orthorhombic K2Li4AsSb (No. 25) by HSE → calculated smallest direct gap 1.389 eV
trigonal MgZn3Se3Te (No. 156) by TASK → hole effective mass (harmonic mean over directions) 0.374 m_0
orthorhombic Sr2Zn3Ge (No. 25) by GGA-PBEsol → DOS within ~0.2 eV of E_F 0.548 states/eV per atom, G_VRH 27.00 GPa, isotropic Young's modulus in the Voigt–Reuss–Hill (VRH) scheme 67.49 GPa, direction-averaged Drude plasma frequency 3.999 eV, product of resistivity and electron mean free path, averaged over directions 18.07 10⁻¹⁶ Ω m², polycrystalline Poisson's ratio ν (Hill average) 0.250
tetragonal NiAuAgIn (No. 119) by GGA-PBEsol → second-order elastic constant C13 132.4 GPa, second-order elastic constant C33 173.1 GPa, second-order elastic constant C44 50.75 GPa, polycrystalline Poisson's ratio ν (Hill average) 0.398, longitudinal wave speed c_L in a polycrystal 3.834 km s⁻¹, speed of sound (shear waves, polycrystal) 1.579 km s⁻¹
NiAs-type AuSn, uniaxially strained by -0.5% along [0001] by r²SCAN → calculated E_g 0.00 eV [lab value: unstrained AuSn (B8_1, P63/mmc): band gap = 0 eV (a metal, no gap)]
TiW (Fd-3m) by RPA@r2SCAN → formation enthalpy 0.01 eV per atom
monoclinic Fr2K3I2Br3 (No. 12) by GGA-PBEsol → speed of sound (shear waves, polycrystal) 1.163 km s⁻¹, Debye temperature (elastic) 109.1 K
tetragonal KRb3Sr4Bi4 (No. 107), under biaxial strain of +1.2% in the (001) plane by HSE → lowest zone-centre optic mode frequency (negative when imaginary) 18.95 cm^-1
tetragonal Fe2Ni4MgHgN2 (No. 139) by MACE-MPA-0 (machine-learned potential) → G_VRH 61.07 GPa, isotropic Young's modulus in the Voigt–Reuss–Hill (VRH) scheme 160.2 GPa, frequency of the highest optical mode at Γ in the computed cell 581.0 cm^-1, E_mix (ref. FeNi2HgN and FeNi2MgN, both P4/mmm) 1.494 meV per atom, polycrystalline Poisson's ratio ν (Hill average) 0.311, longitudinal wave speed c_L in a polycrystal 5.097 km s⁻¹
rhombohedral Hf2VMo2 (No. 166), uniaxially strained by +2.4% along [11-20] by HSE → cell volume per atom 17.4 Å³/atom
trigonal Zn6S3SeTe2 (No. 156) by PET-OMAD-S (machine-learned potential) → second-order elastic constant C44 23.95 GPa, polycrystalline Poisson's ratio ν (Hill average) 0.306, longitudinal wave speed c_L in a polycrystal 4.411 km s⁻¹, speed of sound (shear waves, polycrystal) 2.332 km s⁻¹, Debye temperature (elastic) 274.7 K
cubic ScCo4Zn (No. 216), uniaxially strained by +3% along [111] by r²SCAN (remark: without LO-TO splitting) → top zone-centre optical mode 352 cm^-1
MoPt2-type VPt2 (No. 71), under biaxial strain of +2% in the (001) plane, other dimensions fixed by mBEEF → DOS within ~0.2 eV of E_F 0.683 states/eV per atom, mean Fermi velocity ⟨v_F⟩ 4.693 10⁵ m/s, E_strain 22.34 meV per atom, direction-averaged in-plane stress σ_ip (positive for tension) 11.80 GPa
YTeH (P-6m2), -3.6% uniaxial strain along [0001] by SevenNet-0+D3(BJ) (machine-learned potential) → cell volume per atom 18.3 Å³/atom
Heusler Co2MnGa, uniaxially strained by -0.8% along [110] by HSE → DOS within ~0.2 eV of E_F 0.283 states/eV per atom, spin polarization around the Fermi energy -12.60 %, largest local magnetic moment (spin contribution) 3.988 μ_B [lab value: unstrained Co2MnGa (L21, Fm-3m): ordered moment = 3 μB (for Mn)]
orthorhombic ordered Nb0.5Ta1.5Ru (No. 38) by SevenNet-l3i5 (machine-learned potential) → cell volume per atom 16.9 Å³/atom
AsSeF (P21/m) by rVV10 → cell volume per atom 21.4 Å³/atom
orthorhombic vanadium disilicide (VSi2) (No. 70), under biaxial strain of -1% in the (100) plane by HSE → cell volume per atom 12.2 Å³/atom [lab value: unstrained VSi2 (P6422): volume = 12.82 Å³/atom (diffraction)]
InScAl6N8 (P3m1) by r2SCAN+SOC → cell volume per atom 11.5 Å³/atom
rhombohedral CdZn3S2Te2 (No. 160) by GGA-PBEsol → lowest zone-centre optic mode frequency (negative when imaginary) 25.68 cm^-1, κ_L (⊥ c, 300 K) 2.641 W/m·K, direction-averaged lattice contribution to the thermal conductivity at 300 K with every element isotopically pure 2.188 W/m·K
B19 TiPt (No. 51), under biaxial strain of -2% in the (001) plane by r²SCAN → DOS within ~0.2 eV of E_F 0.824 states/eV per atom, mean Fermi velocity ⟨v_F⟩ 3.942 10⁵ m/s, E_strain 16.65 meV per atom, direction-averaged in-plane stress σ_ip (positive for tension) -8.931 GPa
SnPo (F-43m) by PBEsol+SOC → DOS within ~0.2 eV of E_F 0.384 states/eV per atom, mean Fermi velocity ⟨v_F⟩ 5.426 10⁵ m/s, second-order elastic constant C11 23.26 GPa, second-order elastic constant C12 25.40 GPa, second-order elastic constant C44 -8.91 GPa
BeHgS2 (Pmc21) by r2SCANh → calculated smallest direct gap 2.127 eV
Al4PAs2Sb (I-4) by GFN1-xTB (tight binding) → lowest zone-centre optic mode frequency (negative when imaginary) 43.83 cm^-1